First-principles data

When orthorhombic HfTa2C3 [Immm] is calculated with WC, the volume is 11.4 Å³/atom.
We ran r²SCAN on tetragonal Cu2Si [P4/nmm] and found that its volume is 12.7 Å³/atom.
When rhombohedral Nb2AuC [R-3m] (+1.5% isotropic strain within the (10-10) plane) is calculated with GGA-PBEsol, the volume is 14.9 Å³/atom.
We ran r2SCAN+rVV10 on tetragonal Au2CuIn [I4/mmm] and found that its volume is 16.7 Å³/atom.
We ran MS-PBEl on InO [Immm] and found that its volume is 18.6 Å³/atom.
When tetragonal InAg6Al [P4/mmm] is calculated with rMS-RPBEl, the volume is 17.5 Å³/atom.
We ran r²SCAN on orthorhombic Y3AgAu2Cu3In3 [Imm2] and found that its volume is 19.6 Å³/atom.
When In4AlN5 [R3m] is calculated with optPBE-vdW, the volume is 15.1 Å³/atom.
When trigonal Te4As3PI4 [P3m1] (+0.8% uniaxial strain parallel to [1-100]) is calculated with DFT-LDA, the volume is 29.4 Å³/atom.
We ran AM05 on orthorhombic MgAg2SiSe4 [Pmn2_1] and found that its volume is 25.4 Å³/atom.
When tetragonal plumbic oxide (PbO2) [I4/m] is calculated with SOGGA, the volume is 17.6 Å³/atom. In the lab, PbO2 (P42/mnm) shows a volume of 13.88 Å³/atom (diffraction).
When monoclinic RuAsSe [P2_1/c] is calculated with PET-OMAD-S (machine-learned potential), the volume is 17.3 Å³/atom.
When orthorhombic MgCd2Te3 [Cmc2_1] (-0.75% uniaxial strain parallel to [001]) is calculated with MACE-MPA-0 (machine-learned potential), the volume is 36.0 Å³/atom.
We ran SevenNet-l3i5 (machine-learned potential) on cubic ScPt2Pb [Fm-3m] and found that its volume is 19.2 Å³/atom.
We ran GGA-PBEsol on CrB-type scandium monosilicide [Cmcm] (-3% uniaxial strain parallel to [010]) and found that its volume is 17.3 Å³/atom.
We ran HSE on tetragonal CaCu2GaGe [I4mm] and found that its volume is 17.9 Å³/atom.